[r²SCAN+D3(BJ)-ATM] LiGeTaO5 [C2/c]: mean electronic relative permittivity = 3.821, long-wavelength refractive index (mean over directions) = 1.955
[AK13] HgCd2S2Te [I-4m2]: mean electronic relative permittivity = 6.207, long-wavelength refractive index (mean over directions) = 2.491
[HLE16] AgAlTe2 [I-42d], +1.6% uniaxial strain along [110]: mean electronic relative permittivity = 6.165, long-wavelength refractive index (mean over directions) = 2.483
[DFT-r2SCAN] BAl4As4Sb [I-4m2] (remark: doubtful): mean electronic relative permittivity = 9.821, long-wavelength refractive index (mean over directions) = 3.134
[DFT-PBEsol] AlGa2In2P5 [R3m] (remark: doubtful): mean electronic relative permittivity = 10.51, long-wavelength refractive index (mean over directions) = 3.241
[DFT-r2SCAN] Ti2Pt2GePb [R3m] (remark: doubtful): mean electronic relative permittivity = 20.01, long-wavelength refractive index (mean over directions) = 4.473
[DFT-r2SCAN] AgCuSc2Se4 [Cm] (remark: doubtful): mean electronic relative permittivity = 9.314, long-wavelength refractive index (mean over directions) = 3.052
[HLE16] Au2AgNaSe2 [C2/m]: mean electronic relative permittivity = 4.514, long-wavelength refractive index (mean over directions) = 2.125
[HLE16] BiAlSr2O6 [I4/m] (remark: doubtful): mean electronic relative permittivity = 4.761, long-wavelength refractive index (mean over directions) = 2.182
[DFT-PBEsol] TaScO4 [P21/c]: mean electronic relative permittivity = 5.349, long-wavelength refractive index (mean over directions) = 2.313
[N12] InPS2Se2 [C2]: mean electronic relative permittivity = 6.010, long-wavelength refractive index (mean over directions) = 2.451
[r²SCAN+D3(BJ)-ATM] ZrLi2AgNaO4 [Cm]: mean electronic relative permittivity = 3.825, long-wavelength refractive index (mean over directions) = 1.956
[DFT-PBEsol] HfCuLiBr6 [R3]: mean electronic relative permittivity = 4.280, long-wavelength refractive index (mean over directions) = 2.069, birefringence (extraordinary less ordinary index) = -0.269
[DFT (LDA)] YAP (AlYO3), -2.4% biaxial strain in the (001) plane: mean electronic relative permittivity = 4.190, long-wavelength refractive index (mean over directions) = 2.047; vs measured: unstrained AlYO3 (Pnma): refractive index = 1.95 (single crystal, at 370 nm, Ce-activated); unstrained AlYO3 (orthorhombic distorted perovskite (Pbnm), Pnma): electronic permittivity = 3.7 (single crystal, along c, 300 K, spectroscopic ellipsometry)
[SOGGA] PbS [P21/m], at 1.5 GPa (remark: doubtful): mean electronic relative permittivity = 11.09, long-wavelength refractive index (mean over directions) = 3.330; vs measured: PbS (Fm-3m) at ambient pressure: refractive index = 4.1 (bulk); PbS (cubic, Fm-3m) at ambient pressure: electronic permittivity = 17.2
[r²SCAN+D3(BJ)] Bi2NbTaO10 [Amm2]: mean electronic relative permittivity = 4.313, long-wavelength refractive index (mean over directions) = 2.077
[DFT-r2SCAN] Li2CaMgBrCl5 [P1]: mean electronic relative permittivity = 2.854, long-wavelength refractive index (mean over directions) = 1.689
[DFT-PBEsol] ordered KSe0.5S0.5 [P63mc], +3% biaxial strain in the (0001) plane (remark: doubtful): mean electronic relative permittivity = 3.853, long-wavelength refractive index (mean over directions) = 1.963
[DFT-PBEsol] ordered ZnS0.6Se0.4 [C2]: mean electronic relative permittivity = 6.611, long-wavelength refractive index (mean over directions) = 2.571
[DFT-PBEsol] Ga3AlIn2As6 [P1], on the lattice of In2AlGa3P6 (remark: doubtful): mean electronic relative permittivity = 11.82, long-wavelength refractive index (mean over directions) = 3.438
[DFT-PBEsol] Zn3SeTe2 [P3m1] (remark: doubtful): mean electronic relative permittivity = 8.798, mean lattice thermal conductivity at 300 K = 10.42 W/(m K), lattice thermal conductivity across the c axis at 300 K = 10.47 W/(m K), lattice thermal conductivity along the c axis at 300 K = 10.31 W/(m K), mean lattice thermal conductivity at 300 K with a single isotope of each element = 10.80 W/(m K), long-wavelength refractive index (mean over directions) = 2.966
[DFT-PBEsol] InTlSeCl6 [I-4]: mean electronic relative permittivity = 5.132, long-wavelength refractive index (mean over directions) = 2.265
[DFT-PBEsol] Mg2Na2SbP [P4/nmm], 2 + 2 superlattice (remark: doubtful): mean electronic relative permittivity = 8.336, mean lattice thermal conductivity at 300 K = 1.439 W/(m K), lattice thermal conductivity across the c axis at 300 K = 1.788 W/(m K), lattice thermal conductivity along the c axis at 300 K = 0.740 W/(m K), mean lattice thermal conductivity at 300 K with a single isotope of each element = 1.479 W/(m K), long-wavelength refractive index (mean over directions) = 2.887
[DFT-PBEsol] ordered In0.25Ga0.75P [Pm] (remark: doubtful): mean electronic relative permittivity = 10.60, long-wavelength refractive index (mean over directions) = 3.256